bismuth tin arsenide Bi₂Sn₃As₆ (Cm), In replacing Sn (In_Sn) (site 1 of 3), on 1 of 9 sublattice sites by PBEsol → cell length a 7.101 Å, b lattice parameter 4.090 Å, unit cell dimension c 18.72 Å, mean dopant-site bond length (CN = 6) 2.915 Å, ΔV_atom/V_atom -0.104 %
alpha-NiMoO₄ (C2/m), Zr replacing Mo (Zr_Mo) (site 2 of 2), on 1 of 4 sublattice sites by DSH → calculated widest DOS gap near the Fermi level EF 2.211 eV, calculated HOMO-LUMO gap 2.211 eV, total spin moment ms of the cell 6 Bohr magnetons, largest on-site spin moment 1.834 Bohr magnetons [lab value: undoped NiMoO4 (monoclinic alpha-NiMoO4, C2/m): band gap 2.35 eV (powder, UV-Vis absorption)]